DFT results

| Crystal | Space group | Method | Cell volume per atom [Å3/atom] | experiment |
|---|---|---|---|---|
| PbRbCsCl4 | No. 107 | r²SCAN+rVV10 | 37 | - |
| CeSrLi2Cl8 | No. 10 | r²SCAN+rVV10 | 26 | - |
| scheelite-type ReRbO4 | - | r²SCAN | 19 | - |
| Ir6WSc | No. 123 | r²SCAN | 15 | - |
| BaCa7Mg5 | Imm2 | r²SCAN | 36 | - |
| Sn2Al3FeZr3 | No. 189 | r²SCAN | 19 | - |
| OsMg2CaH8 | No. 164 | r²SCAN | 10 | - |
| V3Li2O6 | No. 1 | r²SCAN+U | 10 | - |
| GdRbSe4 | No. 125 | r²SCAN+rVV10 | 28 | - |
| PdNi3Co2 | No. 166 | r²SCAN | 11 | - |
| antiperovskite InTi3N | - | r²SCAN | 15 | - |
| Zr12ZnAl3 | P4/mmm | r²SCAN | 21 | - |
| Mg5Sc | No. 12 | r²SCAN | 23 | - |
| Na2Cu7O14Se4Cl4 | No. 2 | r²SCAN+U | 15 | volume = 15.14 Å³/atom (293 K, diffraction) |
| Fe7Pb7F34 | No. 2 | r²SCAN+U | 14 | Fe7Pb7F34 (C2/m): volume = 14.24 Å³/atom (diffraction) |
| TbLiSe2 | No. 166 | r²SCAN | 23 | - |
| Zn17Pu2 | No. 166 | r²SCAN | 16 | - |
| Sr3LaIn4 | P4/mmm | r²SCAN | 33 | - |
| SrHfSiO5 | C2/c | r²SCAN | 13 | - |
| MnTl2RbBr6 | No. 1 | r²SCAN+U+rVV10 | 33 | - |
| PuScO4 | No. 166 | r²SCAN+U | 12 | - |
| Pb3SrBr8 | No. 166 | r²SCAN+rVV10 | 35 | - |
| WCoYNaO6 | No. 4 | r²SCAN+U | 12 | - |
| La2RhCu3As4 | P-4m2 | r²SCAN | 18 | - |
| CuPt6Nb | No. 123 | r²SCAN | 15 | - |
| NaMn5Br12 | C2/m | r²SCAN+U+rVV10 | 27 | - |
| CuCaGe | No. 62 | r²SCAN | 19 | CuCaGe (Pna21): volume = 19.46 Å³/atom (diffraction) |
| PbCd2HfO6 | R3 | r²SCAN | 13 | - |
| VMgAgCl6 | No. 163 | r²SCAN+U | 23 | - |
| SnRbF3 | No. 14 | r²SCAN | 20 | volume = 20.64 Å³/atom (296 K, diffraction) |
| AuAgMg | No. 44 | r²SCAN | 18 | - |
| ScNiRuSi2 | I-4m2 | r²SCAN | 15 | - |